r2SCAN+rVV10 gives B2 MgAg in Pm-3m (at 12 GPa) a volume per atom of 16 A^3/atom. As measured, MgAg (Pm-3m) at ambient pressure has a volume of 18.16 Å³/atom (diffraction).
MACE-MPA-0 (machine-learned potential) predicts that YAl<sub>3</sub>O<sub>6</sub> in C2/m (+1.5% (001) biaxial strain) has a ΔE vs. the undeformed cell of 5.285 meV/atom and an avg. in-plane stress (+ = tension) of 4.767 GPa.
DFT (PBE) gives NbWCN in P3m1 an a-axis lattice constant of 2.963 Å, a c-axis length of 17.22 Å, a density of 11.52 g/cc, a mean nearest-neighbour distance of 2.194 Å, a min. N–1NN distance of 2.161 Å and a longest N bond length in the first coordination shell of 2.329 Å.
DFT (PBEsol) gives SrSnBi<sub>2</sub> in I4/mmm (-1.6% axial strain in the [110] direction) an avg. transverse strain ε<sub>T</sub> of 0.522 %.
DFT (PBE) predicts that cubic TiO<sub>2</sub> in Fm-3m (under 6 GPa) has a computed energy gap of 1.1 eV. Experiment gives TiO2 (anatase, I41/amd) at ambient pressure a band gap of 3.18 eV.
DFT-LDA gives Co<sub>3</sub>Ni<sub>2</sub>Si<sub>10</sub> in C2/m (applied [010]–[001] shear of +0.75%) a mean nearest-neighbour distance of 2.277 Å, a min. Co–1NN distance of 2.262 Å and a longest Co bond length in the first coordination shell of 2.310 Å.
r2SCAN+rVV10 predicts that HfGe2SiO8 in Pm (+1.6% biaxial strain in the (001) plane) (remark: doubtful: it includes the strain energy of another functional's geometry) has a ΔE vs. the undeformed cell of 9.081 meV/atom.
DFT (PBE) predicts that rock-salt InN (using the HfN cell parameters) has a Voigt–Reuss–Hill shear modulus of 132.9 GPa, a Hill Young's modulus E<sub>H</sub> of 341.4 GPa, a second-order elastic constant C<sub>11</sub> of 442.4 GPa, a second-order elastic constant C<sub>12</sub> of 175.6 GPa and a second-order elastic constant C<sub>44</sub> of 132.5 GPa.
PBE+D3(BJ) predicts that LiBeP in P4/nmm has a formation energy per atom of -0.6 eV/atom.
HSEsol gives Sc<sub>2</sub>O<sub>3</sub> in P-3m1 a computed smallest direct gap of 5.634 eV. Measurements on Sc2O3 (Ia-3) find a band gap of 5.7 eV.
DFT-LDA gives Ga<sub>2</sub>ScBN<sub>4</sub> in Cm a computed energy gap of 2.2 eV.
r2SCAN meta-GGA gives spinel Cd<sub>2</sub>SnO<sub>4</sub> a Poisson's ratio (Voigt–Reuss–Hill average) of 0.373, a polycrystalline longitudinal elastic wave velocity v<sub>l</sub> of 5.376 km s⁻¹, a speed of sound (shear waves, polycrystal) of 2.417 km s⁻¹ and a Θ<sub>D</sub> (elastic) of 337.7 K.
MACE-MPA-0 (machine-learned potential) predicts that TiWAl<sub>4</sub> in Amm2 has a formation energy per atom of -0.2 eV/atom.
MEAM (force field) predicts that MnFeCo<sub>3</sub>Ni<sub>3</sub> in P4mm has a volume per atom of 11 A^3/atom.
DFT (PBEsol) gives Li<sub>3</sub>Mn<sub>3</sub>SbO<sub>8</sub> in C2/m (+3.6% (001) biaxial strain) a net spin moment of 0.2 μB per atom.
MACE-MPA-0 (machine-learned potential) gives Hf<sub>3</sub>ZrC<sub>3</sub>P in Pmmm an incompressibility of 203 GPa.
PET-MAD-S 1.6 (machine-learned potential) predicts that a sheet of WMo<sub>3</sub>S<sub>8</sub> (uniaxially strained by +1.5% along a shortest lattice vector) has a ΔE vs. the undeformed cell of 2.607 meV/atom and a 2D uniaxial stress σ (positive in tension) of 1.864 N/m.
DFT (PBEsol) gives InGa<sub>3</sub>N<sub>4</sub> in P6<sub>3</sub>mc (applied [1-100]–[0001] shear of +1.12%) a computed smallest direct gap of 1.114 eV. In the lab, In0.25Ga0.75N (alloy, wurtzite, P63mc) shows a band gap of 2.71 eV (film, spectroscopic ellipsometry).
PET-OMAD-S (machine-learned potential) predicts that Ga<sub>4</sub>SbAs<sub>3</sub> in P-43m (-1.5% axial strain in the [110] direction) has a ΔE vs. the undeformed cell of 1.637 meV/atom and a uniaxial stress σ (positive in tension) of -1.455 GPa.
DFT (PBEsol) predicts that InGaS<sub>3</sub> in R32 (+0.8% (0001) biaxial strain) has an a-axis lattice constant of 6.415 Å, a c-axis length of 16.92 Å, a density of 4.636 g/cc, a mean nearest-neighbour distance of 2.484 Å, a min. Ga–1NN distance of 2.431 Å and a longest Ga bond length in the first coordination shell of 2.536 Å.
DFT (PBE) gives alpha-Fe an average DOS within approximately ±0.2 eV of the Fermi level of 0.959 states/eV per atom, a Fermi-surface average of v<sub>F</sub> of 3.956 10⁵ m/s, a spin polarization near E<sub>F</sub> of 47.80 %, a Voigt–Reuss–Hill shear modulus of 86.46 GPa, a Hill Young's modulus E<sub>H</sub> of 225.7 GPa and a second-order elastic constant C<sub>11</sub> of 278.6 GPa. Experiment gives Fe (Im-3m) a shear modulus of 82 GPa (α, 293 K), a Young's modulus of 210 GPa (99% Fe) and a C11 of 233.1 GPa (single crystal, 298 K, adiabatic).
RPBE gives Mg3Li2Au in P-3m1 (-0.75% biaxial strain in the (10-10) plane) an average DOS within approximately ±0.2 eV of the Fermi level of 0.350 states/eV per atom, a ΔE vs. the undeformed cell of 0.622 meV/atom and an avg. in-plane stress (+ = tension) of -0.673 GPa.
PBE+U gives K<sub>2</sub>Mn<sub>4</sub>Zn<sub>2</sub>O<sub>7</sub> in P4<sub>2</sub>/mnm a net spin moment of 0.0 μB per atom.
DFT-LDA predicts that NiAl<sub>2</sub> in P-3m1 (+0.5% (0001) biaxial strain) (remark: doubtful) has a Fermi-surface average of v<sub>F</sub> of 5.797 10⁵ m/s.
DFT-LDA gives LiAlSe2 in Pna21 a volume per atom of 22 A^3/atom.
DFT (PBEsol) predicts that Ga<sub>4</sub>Al<sub>2</sub>PAs<sub>5</sub> in Cm (+3% (100) biaxial strain) has a hole conductivity effective mass (directional harmonic mean) of 0.116 m_e, a ΔE vs. the undeformed cell of 18.92 meV/atom and an avg. in-plane stress (+ = tension) of 4.392 GPa.
MACE-MPA-0 (machine-learned potential) gives Zr<sub>4</sub>Ti<sub>3</sub>N<sub>7</sub> in C2/m (-1% (001) biaxial strain) a ΔE vs. the undeformed cell of 3.027 meV/atom and an avg. in-plane stress (+ = tension) of -4.385 GPa.
r2SCAN meta-GGA gives SrFe<sub>2</sub>HfO<sub>6</sub> in R3 (remark: doubtful) a hole conductivity effective mass (directional harmonic mean) of 2.776 m_e.
PBE+D3 gives a sheet of In2SeS an average in-plane Young's modulus Y<sub>2D</sub> of 50.76 N/m.
DFT-LDA gives TiTaVSi6 in P2 (remark: doubtful: it includes the strain energy of another functional's geometry) a formation energy per atom of -0.6 eV/atom.
DFT (PBEsol) predicts that TiNb<sub>2</sub>CN<sub>2</sub> in P-3m1 has an a-axis lattice constant of 3.076 Å, a c-axis length of 7.540 Å, a density of 7.356 g/cc and a mean nearest-neighbour distance of 2.154 Å.
r2SCAN+D3(BJ) gives SrPbBr<sub>4</sub> in P4/nmm (under 2 GPa) a volume per atom of 29 A^3/atom.